Simulation summary

HSE06 gives AlAs7Ga3In3 in P1 an a-axis length of 4.143 angstrom, a lattice parameter b of 9.290 angstrom and a c of 10.14 angstrom. r2SCAN gives a Mn atom occupying a Mg lattice site (MnMg) in MgY3Zn4 in R-3m (1 out of 4) an a-axis length of 4.905 angstrom, a c of 24.43 angstrom, a doped-site bond distance d_avg, averaged over the 14 nearest neighbours of 3.162 angstrom and a relative change in mean atomic volume of -0.681 %. r2SCAN gives Al6As3GaP4 in R3m an a-axis length of 3.931 angstrom and a c of 67.44 angstrom. PBEsol gives a Ni atom occupying a Co lattice site (NiCo) (site 4 of 4) in Co3Rh in R-3m (4.17% Ni-doped) an a-axis length of 2.548 angstrom, a c of 48.79 angstrom, a doped-site bond distance d_avg, averaged over the 12 nearest neighbours of 2.560 angstrom and a relative change in mean atomic volume of -0.025 %. r2SCAN predicts that CaTe3Y2 in P-3m1 has an a-axis length of 4.412 angstrom and a c of 10.75 angstrom. r2SCAN predicts that CaGePt in Imm2 has an a-axis length of 4.329 angstrom, a lattice parameter b of 7.321 angstrom and a c of 7.486 angstrom. r2SCAN predicts that CrB-type niobium monoboride in Cmcm has an a-axis length of 3.297 angstrom, a lattice parameter b of 8.745 angstrom, a c of 3.165 angstrom, a density ρ of 7.548 g/cm3, a mean distance to the closest neighbouring atom of 2.145 angstrom and a mean bond length at the Nb site for 7-fold coordination of 2.440 angstrom. Experimentally, it has a = 3.298, b = 8.724, c = 3.166 Å (diffraction, on the paper's own axes) and a density of 7570 kg/m³, or 7.57 g/cm³ (δ, CrB type). r2SCAN+D3(BJ) gives a Br atom occupying a Se lattice site (BrSe) (site 1 of 3) in S3Se3Sn2Ta in P3m1 (8.33% Br-doped) an a-axis length of 3.646 angstrom, a c of 18.32 angstrom, a doped-site bond distance d_avg, averaged over the 3 nearest neighbours of 2.846 angstrom and a relative change in mean atomic volume of 0.677 %. HSE06 gives hafnon (hafnium silicate) an a-axis length of 6.559 angstrom and a c of 5.947 angstrom. In the lab, HfSiO4 (I41/amd) shows a = 6.572, c = 5.963 Å (zircon). r2SCAN gives a Cd atom occupying an Ag lattice site (CdAg) in Ag2Al7La2Sr in C2/m (1 out of 6) an a-axis length of 9.937 angstrom, a lattice parameter b of 5.736 angstrom, a c of 9.638 angstrom, a doped-site bond distance d_avg, averaged over the 6 nearest neighbours of 2.822 angstrom and a relative change in mean atomic volume of 0.669 %. r2SCAN gives an As atom occupying a Ti lattice site (AsTi) in rock-salt titanium carbide (1 out of 16) an a-axis length of 4.334 angstrom, a doped-site bond distance d_avg, averaged over the 6 nearest neighbours of 2.155 angstrom and a relative change in mean atomic volume of 0.465 %. r2SCAN predicts that Bi substituting for Sn in SrMg6Sn2 in P4/mmm (1 in 8) has an a-axis length of 4.634 angstrom, a c of 10.88 angstrom, a doped-site bond distance d_avg, averaged over the 5 nearest neighbours of 3.008 angstrom and a relative change in mean atomic volume of 0.722 %. HSE06 gives Sn substituting for Sb in Ra2MgSb2 in Ibam (1 in 12) an a-axis length of 7.615 angstrom, a lattice parameter b of 14.72 angstrom, a c of 7.215 angstrom, a doped-site bond distance d_avg, averaged over the 2 nearest neighbours of 2.929 angstrom and a relative change in mean atomic volume of 0.436 %. r2SCAN predicts that a Zn atom occupying an In lattice site (ZnIn) in InN3Sc2 in Pmmm (1 out of 4) has an a-axis length of 3.206 angstrom, a lattice parameter b of 4.532 angstrom, a c of 9.591 angstrom, a doped-site bond distance d_avg, averaged over the 6 nearest neighbours of 2.265 angstrom and a relative change in mean atomic volume of -1.712 %. r2SCAN predicts that a Mn atom occupying a Si lattice site (MnSi) in chalcopyrite cadmium silicon arsenide (6.25% Mn-doped) has an a-axis length of 5.918 angstrom, a c of 10.97 angstrom, a doped-site bond distance d_avg, averaged over the 4 nearest neighbours of 2.421 angstrom and a relative change in mean atomic volume of 0.310 %. r2SCAN+D3(BJ) predicts that Ga2InSe2Te in Cm has an a-axis length of 20.51 angstrom, a lattice parameter b of 3.939 angstrom, a c of 8.690 angstrom, a density ρ of 5.305 g/cm3, a mean distance to the closest neighbouring atom of 2.530 angstrom and a lattice angle β of the conventional cell of 105.6 °.